Simulation summary

Cs2Pb2Cl3Br3 [Pmm2]
functional: r²SCAN
lattice parameter a: 5.808 angstrom
lattice parameter b: 8.176 angstrom
c lattice constant: 8.266 angstrom
mass per unit volume: 4.342 g/cm³
mean nearest-neighbor separation: 3.068 angstrom

BiSbSTe2 [Cm], +0.8% isotropic strain within the (100) plane
functional: PBE+D3(BJ)
lattice parameter a: 19.43 angstrom
lattice parameter b: 4.227 angstrom
c lattice constant: 7.333 angstrom
mass per unit volume: 6.876 g/cm³
mean nearest-neighbor separation: 2.922 angstrom
min. S–1NN distance: 2.709 angstrom

Ruddlesden–Popper KLaTiO4
functional: PBEsol
lattice parameter a: 3.819 angstrom
c lattice constant: 13.42 angstrom
mass per unit volume: 4.921 g/cm³
mean nearest-neighbor separation: 2.110 angstrom
lab value: a = 3.842, c = 13.47 Å (298 K, X-ray powder diffraction)

TiSn3S8 [Pm], +0.8% isotropic strain within the (001) plane
functional: PBE+D3(BJ)
lattice parameter a: 6.351 angstrom
lattice parameter b: 3.622 angstrom
c lattice constant: 11.40 angstrom
mass per unit volume: 4.182 g/cm³
mean nearest-neighbor separation: 2.526 angstrom
min. Sn–1NN distance: 2.549 angstrom

PtNiSi2 [Pmc21], at a pressure of 5 GPa
functional: PBEsol
lattice parameter a: 3.419 angstrom
lattice parameter b: 5.731 angstrom
c lattice constant: 5.306 angstrom
mass per unit volume: 9.901 g/cm³
mean nearest-neighbor separation: 2.300 angstrom
min. Si–1NN distance: 2.274 angstrom

TaCu [C2/m], -1% uniaxial strain along [100]
functional: PBEsol
lattice parameter a: 12.36 angstrom
lattice parameter b: 4.164 angstrom
c lattice constant: 6.668 angstrom
mass per unit volume: 13.58 g/cm³
mean nearest-neighbor separation: 2.490 angstrom
min. Ta–1NN distance: 2.506 angstrom

CsCl-type PdIn, at a pressure of 2.5 GPa
functional: PBEsol
lattice parameter a: 3.230 angstrom
mass per unit volume: 10.90 g/cm³
mean nearest-neighbor separation: 2.797 angstrom
min. In–1NN distance: 2.797 angstrom
longest In bond length in the first coordination shell: 2.797 angstrom
volumetric strain: -1.723 %
lab value: PdIn (Pm-3m) at ambient pressure: a = 3.243 Å

SnReS4 [P3m1], at a pressure of 1 GPa
functional: rev-vdW-DF2
lattice parameter a: 3.513 angstrom
c lattice constant: 11.23 angstrom
mass per unit volume: 5.991 g/cm³
mean nearest-neighbor separation: 2.486 angstrom
min. Re–1NN distance: 2.425 angstrom
longest Re bond length in the first coordination shell: 2.429 angstrom

Pd [Fm-3m]
functional: PBEsol
lattice parameter a: 3.877 angstrom
mass per unit volume: 12.13 g/cm³
mean nearest-neighbor separation: 2.741 angstrom
min. Pd–1NN distance: 2.741 angstrom
longest Pd bond length in the first coordination shell: 2.741 angstrom
lab value: a = 3.882 Å (fcc, 293 K), density = 12.02 g/cm³ (at STP)

Gd3Ag4Si6 [I4/mmm]
functional: PBE+U
lattice parameter a: 4.098 angstrom
c lattice constant: 30.15 angstrom

NiFe2O4 [Fd-3m], at a pressure of 5 GPa
functional: PBEsol
lattice parameter a: 7.976 angstrom
mass per unit volume: 6.135 g/cm³
mean nearest-neighbor separation: 1.886 angstrom
average Ni-site bond length (4 nearest neighbors): 1.875 angstrom
lab value: NiFe2O4 (Fd-3m) at ambient pressure: density = 5.39 g/cm³ (ceramic, X-ray density, X-ray diffraction); NiFe2O4 (spinel, Fd-3m) at ambient pressure: a = 8.353 Å (inverse spinel)

HfSnS3O [Cm], uniaxial strain ε = +3.6% along [010]
functional: r²SCAN
lattice parameter a: 8.095 angstrom
lattice parameter b: 8.783 angstrom
c lattice constant: 7.225 angstrom
mass per unit volume: 5.312 g/cm³
mean nearest-neighbor separation: 2.241 angstrom
min. Hf–1NN distance: 1.921 angstrom

ordered SnSe0.5Te0.5 [Cm], uniaxial strain ε = +0.75% along [001]
functional: PBEsol
lattice parameter a: 13.61 angstrom
lattice parameter b: 6.131 angstrom
c lattice constant: 8.709 angstrom
mass per unit volume: 6.424 g/cm³
mean nearest-neighbor separation: 2.994 angstrom
min. Te–1NN distance: 3.067 angstrom

AlNbO4 [P-4m2], at 8 GPa
functional: PBE
lattice parameter a: 3.371 angstrom
c lattice constant: 5.099 angstrom
mass per unit volume: 5.271 g/cm³
mean nearest-neighbor separation: 1.898 angstrom
average Al-site bond length (4 nearest neighbors): 1.896 angstrom

ScGaN2 [R-3m], +0.5% biaxial strain in the (0001) plane
functional: PBE
lattice parameter a: 3.158 angstrom
c lattice constant: 14.92 angstrom
mass per unit volume: 5.519 g/cm³
mean nearest-neighbor separation: 2.195 angstrom
min. Sc–1NN distance: 2.231 angstrom
longest Sc bond length in the first coordination shell: 2.231 angstrom

In2Al2PAs3 [R3m]
functional: PBEsol
lattice parameter a: 4.118 angstrom
c lattice constant: 40.51 angstrom
mass per unit volume: 4.516 g/cm³
mean nearest-neighbor separation: 2.485 angstrom